DFT results

formula; space group; system; functional; remark; result; measured
La5Ru2Zn; Fmmm; Ba substituting for La (3-fold site), 1 in 20; hybrid DFT (HSE06); -; near-Fermi-level density of states (DOS, window half-width ≈ 0.4 eV) 0.733 states/eV per atom; -
Hf3GaC2; P63/mmc; neutral Ga-on-Hf antisite (6-fold site), 36-atom cell; DFT (PBEsol); -; near-Fermi-level density of states (DOS, window half-width ≈ 0.4 eV) 0.252 states/eV per atom; -
orthorhombic In5PAs2Sb2(1 0 0) slab; Imm2, No. 44; thickness t = 8.8 Å; hybrid DFT (HSE06); -; IP 5.21 eV; -
BaIrGaO6; P312; (11-20) surface, 5.2 Å film; DFT-LDA; -; EA 5.13 eV; -
orthorhombic Ru6Co6Cu3Ni; Fmm2, No. 42; -; DFT (PBEsol); -; "density ρ 10.65 g cm⁻³; average nearest-neighbor distance ⟨dNN⟩ 2.496 Å; cell parameter a 8.272 Å; b-axis length 10.22 Å; unit cell dimension c 8.927 Å; mean nearest-neighbour (NN) distance of copper for a coordination number of 12 2.558 Å"; -
orthorhombic CoNi3Cu2; Pmn2_1, No. 31; -; PET-OMat-S (machine-learned potential); -; heat of formation 0.06 eV/atom; -
tetragonal CaBiO2I(1 0 0) slab; I4mm, No. 107; thickness t = 4.0 Å; DFT (r2SCAN); -; calculated Eg^dir 2.927 eV; -
rhombohedral La3PbC; R-3m, No. 166; Al-on-Pb substitution, substitution level 1/7; hybrid DFT (HSE06); -; near-Fermi-level density of states (DOS, window half-width ≈ 0.4 eV) 0.393 states/eV per atom; -
monoclinic Pb2RuBiO6(0 0 1) slab; P2_1/c, No. 14; thickness t = 16.6 Å; DFT (r2SCAN); not the ground state; EA 4.18 eV; -
monoclinic Al4TiO8; C2/m, No. 12; Pb-on-Al substitution (4-fold site), substitution level 1/12; DFT (r2SCAN); -; "net spin magnetisation per cell 1 μB; maximum spin magnetic moment on a single atom 0.156 μB"; -
trigonal MgBe2P2; P-3m1, No. 164; -; hybrid DFT (HSE06); -; "cell parameter a 3.634 Å; unit cell dimension c 6.199 Å; density ρ 2.443 g cm⁻³; average nearest-neighbor distance ⟨dNN⟩ 2.293 Å; shortest nearest-neighbor distance 2.198 Å"; a = 3.65, c = 6.222 Å (Guinier X-ray powder diffraction)
tetragonal CeNi2As2(1 0 0) slab; P4/nmm, No. 129; thickness t = 6.3 Å; DFT (PBEsol); -; workfunction 4.03 eV; -
trigonal BaMnS2O8; P321, No. 150; -; PBEsol+U; -; maximum spin magnetic moment on a single atom 4.649 μB; -
trigonal barium disilicide; P-3m1, No. 164; neutral K interstitial defect, 54-atom cell, Si-rich growth conditions; hybrid DFT (HSE06); doubtful: it includes the strain energy of another functional's geometry; formation energy 3.63 eV; -
FeNi4; -; thin film exposing the (100) face, ~7 Å thick ({211} of the parent cubic lattice); DFT (PBEsol); -; net spin moment 1.07 μB/atom; -
monoclinic Sc2Au2Zn3; C2/m, No. 12; neutral antisite Sc on the Zn sublattice (6-fold site), cell size N_atoms = 28; hybrid DFT (HSE06); -; near-Fermi-level density of states (DOS, window half-width ≈ 0.4 eV) 0.383 states/eV per atom; -
Pd5BiAs; P4/mmm; neutral Bi-on-Pd antisite (11-fold site), 28-atom cell, from the pure elements; hybrid DFT (HSE06); doubtful: it includes the strain energy of another functional's geometry; formation energy 2.09 eV; -
monoclinic Sc3GeTe2(0 1 0) slab; C2/c, No. 15; thickness t = 12.0 Å; DFT (r2SCAN); -; "average nearest-neighbor distance ⟨dNN⟩ 2.764 Å; height difference between the highest and lowest nuclei in the film 10.75 Å; shortest nearest-neighbor distance 2.641 Å"; -
rhombohedral In3Al2P4Sb; R3m, No. 160; -; hybrid DFT (HSE06); -; heat of formation -0.37 eV/atom; -
orthorhombic CoC4N2H4Cl2; Cmmm, No. 65; freestanding sheet, number of layers: 2; PBEsol+DMFT; -; "largest long-lived d-shell local moment in the paramagnetic state 2.845 μB; maximum short-time (τ = 0) d-shell moment 2.880 μB"; -
monoclinic InSbTe2S; Cm, No. 8; -; r2SCAN+D3(BJ); -; "mean nearest-neighbour (NN) distance of sulfur for a coordination number of 3 2.629 Å; mean nearest-neighbour (NN) distance of tellurium for a coordination number of 3 3.008 Å"; -
tetragonal AgCuAl3(1 1 0) slab; I4mm, No. 107; thickness t = 5.9 Å; EAM (force field); -; E_surf 1.11 J/m²; -
hexagonal Cr3Fe3GeAs2(10-10) slab; P-62m, No. 189; thickness t = 10.2 Å; DFT (r2SCAN); doubtful; E_surf 1.30 J/m²; -
monoclinic Mg4Cu3Ge; C2/m, No. 12; -; DFT (r2SCAN); -; mean atomic volume 16.0 Å^3/atom; -